Cr3MnAl2 in P4mm by GGA-PBEsol -> density 6.14 g/cm³, states at Fermi level 0.66 per eV per atom
AgInS2 in Fd-3m by r²SCAN -> density 5.99 g/cm³, energy above competing phases 48 meV/atom, cohesive energy 3.32 eV/atom; vs lab value: AgInS2 (chalcopyrite, I-42d): density 5 g/cm³ (X-ray)
Cs4SiBr3 in P-42m by diffusion Monte Carlo on cohesion (with LDA's fixed nodes, against r2SCAN) -> correction by diffusion Monte Carlo to the cohesive energy 0.07 eV per atom
orthorhombic LiO2 by r2SCAN+rVV10 -> volume 8.8 Å³/atom; vs lab value: volume 9.61 Å³/atom (diffraction)
Y2PdGe3 in P6/mmm by r²SCAN -> formation energy -0.88 eV/atom
ScNbO4 in Pnc2 by r2SCAN+U -> calculated least direct gap 3.82 eV; vs lab value: ScNbO4 (monoclinic wolframite-type, P2/c): band gap 4.8 eV (powder, UV-vis diffuse reflectance)
Mo2O5 in Pnna by r2SCAN+U (remark: not an altermagnet) -> spin polarisation of a current along its best direction 0.00 %, largest altermagnetic splitting 0.00 eV, mean altermagnetic splitting 0.000 eV
Ca3SnO4 in P2_1/m by r²SCAN -> density 3.88 g/cm³, energy above competing phases 114 meV/atom, cohesive energy 5.30 eV/atom
Bi2O3 in Pnma by DD-r2SCANH with spin-orbit coupling -> excess of the least direct gap over the band gap by DD-r2SCANH 0.53 eV
Ta9W3Fe14 in R3m by r²SCAN -> volume 14.0 Å³/atom
Pt2TiGe in I4/mmm by r²SCAN -> density 13.67 g/cm³, cohesive energy 5.69 eV/atom, states at Fermi level 0.294 per eV per atom
CuFe2O4 in C2/m by r2SCAN+U -> formation energy -1.31 eV/atom; vs lab value: CuFe2O4 (phase not stated): formation enthalpy -230.69 kcal/mol, or -1.4291 eV/atom (single crystal, 298 K)
NaCuMnGeO4 in I-4, start: HSE06 by DFT (HSE06) -> band gap of the HSE06 run from which G0W0 starts 1.68 eV
Sm2PdGeRu2O12 in P312 by r2SCAN+rVV10 -> gain of a spin spiral over the lowest collinear order 1.4 meV per magnetic atom, twist of the spin spiral 493 ° per nm, period of the spin spiral 7 Å, angle from collinear of the spiral's nearest spins that turn 72 °
FeGe2 in C2/m by r²SCAN -> formation energy 0.21 eV/atom
Ag2ZnSiO4 in Pc by r²SCAN -> volume 13.0 Å³/atom; vs lab value: volume 12.98 Å³/atom (diffraction)
Mn7C3 in P6_3mc by r²SCAN -> formation energy 0.03 eV/atom; vs lab value: Mn7C3 (Pnma): formation enthalpy -112.2 kJ/mol, or -0.1163 eV/atom (298 K)
Ag3CdFe3F14 in R-3m by r²SCAN -> shear modulus 28 GPa, Young's modulus 73 GPa
LuGaO in P2_1/c by r²SCAN -> volume 16.0 Å³/atom
V2CrTcNiAlB4 in Pmm2 by r²SCAN -> bulk modulus 256 GPa
ScAlZrSe5 in Pm by r2SCAN+rVV10 -> density 4.48 g/cm³, energy above competing phases 18 meV/atom, cohesive energy 4.93 eV/atom
CuAlSn2O6 in C2/m by r2SCAN+rVV10 -> density 6.10 g/cm³, energy above competing phases 74 meV/atom, cohesive energy 5.22 eV/atom
perovskite TbCrO3 by r²SCAN -> density 7.83 g/cm³, energy above competing phases -72 meV/atom
MgS in P4_2/mnm by r²SCAN -> electronic permittivity by r2SCAN 3.62; vs lab value: MgS (rock-salt, Fm-3m): electronic permittivity 5.11
CdGaAlSnP4 in I-4 by r²SCAN -> bulk modulus 77 GPa
Cu2NiWS5 in P3 by r2SCAN+rVV10 -> density 5.70 g/cm³, energy above competing phases 81 meV/atom, cohesive energy 4.58 eV/atom, states at Fermi level 0.28 per eV per atom
Mn3Co2Ge5 in P6/mmm by r²SCAN -> calculated band gap 0.00 eV
MgTa2N4 in P4_122 by r²SCAN -> volume 11.9 Å³/atom
In2Al in P-1 by r²SCAN -> net magnetic moment 0.00 μB/atom
SrSnNbN3 in Pbcn by r²SCAN -> density 5.76 g/cm³, energy above competing phases -6 meV/atom, cohesive energy 5.20 eV/atom
V2Si2O7 in P-1 by r2SCAN+U -> net magnetic moment 0.00 μB/atom
VCuSi2 in I-4m2 by r²SCAN -> net magnetic moment 0.00 μB/atom